In₃Ga₃Se₅Te in P3m1, neutral antisite In on the Ga sublattice (site 2 of 3), 48-site supercell
functional: HSE06+D3(BJ)
computed largest energy gap near the Fermi level: 1.091 eV
computed E_gap (HOMO-LUMO): 1.091 eV

MgCd4SeTe4 in Cm, S substituting for Te (site 3 of 4), 1 in 12
functional: HSE
computed largest energy gap near the Fermi level: 1.329 eV
computed E_gap (HOMO-LUMO): 1.329 eV

In3TeSeS in P3m1, neutral Se vacancy (site 2 of 2), 36-atom cell
functional: GW (G0W0@r²SCAN)
computed largest energy gap near the Fermi level: 0.977 eV
computed E_gap (HOMO-LUMO): 0.977 eV

orthorhombic Cd₂SnO₄, Pt incorporated on the Cd sublattice, 1/8 substitution
functional: GW (G0W0@r²SCAN)
computed largest energy gap near the Fermi level: 1.335 eV
computed E_gap (HOMO-LUMO): 1.335 eV

NiNbO4 in I41md, neutral Nb vacancy, 36-atom cell
functional: HSE
computed largest energy gap near the Fermi level: 1.367 eV
computed E_gap (HOMO-LUMO): 1.367 eV
total spin magnetic moment of the cell: 7 μB
largest local magnetic moment (spin contribution): 1.102 μB

Ba₂Se₃S in P1, neutral vacancy on the Ba sublattice (site 2 of 2), 36-site supercell
functional: WC
computed largest energy gap near the Fermi level: 0.779 eV
computed E_gap (HOMO-LUMO): 0.000 eV

Cd₃ZnSTe₃ in Amm2
functional: DD-RSH-CAM
computed largest energy gap near the Fermi level: 1.055 eV
computed E_gap (HOMO-LUMO): 1.055 eV

cubic WSnO₄, Ga incorporated on the Sn sublattice, 1/4 substitution
functional: PBE0
computed largest energy gap near the Fermi level: 2.954 eV
computed E_gap (HOMO-LUMO): 2.954 eV
total spin magnetic moment of the cell: 1 μB
largest local magnetic moment (spin contribution): 0.461 μB
lab value: undoped WSnO4 (β, P213): optical gap = 2.91 eV (powder, microcubes)

BeZnTe2 in P-4m2, neutral H interstitial, 32-atom cell
functional: HSE
computed largest energy gap near the Fermi level: 1.141 eV
computed E_gap (HOMO-LUMO): 1.141 eV
total spin magnetic moment of the cell: 1 μB
largest local magnetic moment (spin contribution): 0.154 μB

spinel Mg₂GeO₄, Fe incorporated on the Mg sublattice, 1/16 substitution
functional: HSE
computed largest energy gap near the Fermi level: 2.678 eV
computed E_gap (HOMO-LUMO): 2.678 eV
total spin magnetic moment of the cell: 4 μB
largest local magnetic moment (spin contribution): 3.589 μB
lab value: Mg2GeO4 (spinel, Fd-3m): optical gap = 5.1 eV (film, spectroscopic ellipsometry)

chalcopyrite CuBSe₂, W incorporated on the Cu sublattice, 1/8 substitution
functional: RS-DDH
computed largest energy gap near the Fermi level: 0.464 eV
computed E_gap (HOMO-LUMO): 0.000 eV
total spin magnetic moment of the cell: 1 μB
largest local magnetic moment (spin contribution): 0.536 μB

GdSF in P4/nmm, neutral S vacancy, 24-atom cell
functional: r²SCAN
computed largest energy gap near the Fermi level: 1.525 eV
computed E_gap (HOMO-LUMO): 0.000 eV
lab value: undoped GdSF (P4/nmm): band gap = 2.53 eV (optical absorption edge)

Fe₂Ge₃ in P-4c2
functional: HSEsol
computed largest energy gap near the Fermi level: 0.644 eV
computed E_gap (HOMO-LUMO): 0.644 eV

ScZnCrO4 in Imma, neutral Sc-on-Zn antisite, 28-atom cell
functional: HSE
computed largest energy gap near the Fermi level: 3.831 eV
computed E_gap (HOMO-LUMO): 0.000 eV

SnGe₂SiSe₈ in P-4, neutral Sn self-interstitial, 48-site supercell
functional: TM
computed largest energy gap near the Fermi level: 1.385 eV
computed E_gap (HOMO-LUMO): 1.385 eV

NaLa₂C₃O₉F in P-6m2, Ge incorporated on the C sublattice (site 1 of 2), 1/9 substitution
functional: HSE
computed largest energy gap near the Fermi level: 5.630 eV
computed E_gap (HOMO-LUMO): 5.630 eV